rock-salt NaCl [Fm-3m] / LDA / V/N 20.3 A^3/atom; vs expt.: volume 22.43 Å³/atom (298 K, diffraction)
monoclinic Zn3SSeTe [Cm] / r2SCAN / V/N 23.4 A^3/atom
rhombohedral BaCaSe2 [R-3m] / PBEsol / V/N 30.0 A^3/atom
tetragonal VP [I41md] / r2SCAN / V/N 13.2 A^3/atom; vs expt.: VP (P63/mmc): volume 13.62 Å³/atom (diffraction)
TaAu3 [P-6m2] / SevenNet-0 (machine-learned potential) / V/N 18.5 A^3/atom
orthorhombic Al3Rh3Ni2PdZn3 [Imm2] / MACE-MPA-0 (machine-learned potential) / V/N 13.3 A^3/atom
hexagonal MgB2 / r2SCAN / V/N 9.5 A^3/atom; vs expt.: volume 9.68 Å³/atom (diffraction)
tetragonal NiZnGe [P4/nmm] / SG4 / V/N 13.8 A^3/atom
tetragonal NbRh2Zn [P4/mmm] / HSE06 / V/N 14.5 A^3/atom
CdAlSbS [R3m] / r2SCAN / V/N 27.3 A^3/atom
rhombohedral CuSn2Sb [R-3m] / LDA / V/N 22.7 A^3/atom
V2CuCS2 [P3m1] / HSE06 / V/N 12.5 A^3/atom